DFT results

TaZr₂TiN₄ [P4/mmm]
functional: PBEsol
volume: 10.9 Å³/atom

AgI [F-43m]
functional: PBEsol
volume: 33.5 Å³/atom
expt.: volume = 34.31 Å³/atom (diffraction)

CdBeSSe [P3m1]
functional: PBEsol
volume: 20.6 Å³/atom

InPd [P-6m2]
functional: r²SCAN
volume: 18.3 Å³/atom

ordered Mg₀.₅Cd₀.₅S [P3m1]
functional: PBEsol
volume: 23.7 Å³/atom

Ti₂CSn MAX phase
functional: PBE
volume: 15.0 Å³/atom

wurtzite zinc oxide [P6₃mc], at 12 GPa
functional: PBE
volume: 11.5 Å³/atom
expt.: ZnO (P63mc) at ambient pressure: volume = 11.80 Å³/atom (diffraction)

α-tungsten
functional: PBE
volume: 16.1 Å³/atom
expt.: volume = 15.85 Å³/atom (diffraction)

Mg₂SiO₄ (magnesium orthosilicate) [Fd-3m], +1.6% biaxial strain in the (001) plane
functional: PET-MAD-S 1.6 (machine-learned potential)
volume: 9.6 Å³/atom
expt.: unstrained Mg2SiO4 (Fd-3m): volume = 9.36 Å³/atom (diffraction)

B1 hafnium carbide
functional: PBE
volume: 12.6 Å³/atom

rutile-type iridium oxide, at 6 GPa
functional: PET-OMAD-S (machine-learned potential)
volume: 10.3 Å³/atom
expt.: IrO2 (P42/mnm) at ambient pressure: volume = 10.68 Å³/atom (diffraction)

famatinite Cu3SbS4 [I-42m]
functional: r²SCAN
volume: 19.4 Å³/atom
expt.: volume = 19.49 Å³/atom (diffraction)

rock-salt scandium phosphide
functional: r²SCAN
volume: 18.8 Å³/atom
expt.: volume = 18.74 Å³/atom (diffraction)

GaF3 [R-3c]
functional: PBEsol+D3(BJ)
volume: 11.1 Å³/atom
expt.: volume = 11.77 Å³/atom (293 K, diffraction)

hcp Re [P63/mmc]
functional: PBEsol
volume: 14.6 Å³/atom
expt.: volume = 14.71 Å³/atom (diffraction)

ordered Si₀.₅Ge₀.₂₅Sn₀.₂₅ [Pmm2], +1.5% biaxial strain in the (001) plane
functional: PBEsol
volume: 24.3 Å³/atom

TiMo₂ [P-3m1]
functional: PBE
volume: 15.9 Å³/atom

zinc-blende ZnS [F-43m]
functional: PBE
volume: 20.2 Å³/atom
expt.: volume = 20.51 Å³/atom (diffraction)

CaBe₂P₂ [P-3m1]
functional: PBEsol
volume: 15.6 Å³/atom

hcp thallium
functional: PBEsol
volume: 28.5 Å³/atom
expt.: volume = 28.57 Å³/atom (297 K, diffraction)

CdTe (cadmium telluride) [P6₃/mmc]
functional: MACE-MPA-0 (machine-learned potential)
volume: 29.0 Å³/atom
expt.: CdTe (F-43m): volume = 34.01 Å³/atom (diffraction)

Zr₃NbN₄ [P4/mmm]
functional: PET-OMat-S (machine-learned potential)
volume: 11.9 Å³/atom

L10 AuCu [P4/mmm], at 6 GPa
functional: EAM (force field)
remark: doubtful: it relaxed to a cell whose proportions differ from the given one's by over 8%
volume: 13.7 Å³/atom
expt.: AuCu (P4/mmm) at ambient pressure: volume = 14.39 Å³/atom (diffraction)

L12 InPt3 [Pm-3m]
functional: PBE
volume: 16.6 Å³/atom
expt.: volume = 15.86 Å³/atom (diffraction)

ordered Ga₀.₅Al₀.₅Sb [P-4m2]
functional: TPSS
volume: 29.7 Å³/atom

B2 RhAl [Pm-3m]
functional: WC
volume: 13.3 Å³/atom

zinc-blende GaP [F-43m]
functional: PBE
volume: 21.3 Å³/atom
expt.: volume = 20.24 Å³/atom (diffraction)

Rh [Fm-3m]
functional: PBEsol
volume: 13.5 Å³/atom
expt.: volume = 13.75 Å³/atom (diffraction)

IrCuAl [F-43m]
functional: rev-vdW-DF2
volume: 15.4 Å³/atom

MoSTe [F-43m]
functional: PBEsol
volume: 21.7 Å³/atom

rock-salt BaTe [Fm-3m], -1.5% uniaxial strain along [110]
functional: rSCAN
volume: 44.0 Å³/atom
expt.: unstrained BaTe (Fm-3m): volume = 42.62 Å³/atom (diffraction)

hexagonal close-packed yttrium
functional: PBEsol
volume: 31.3 Å³/atom
expt.: volume = 33.18 Å³/atom (diffraction)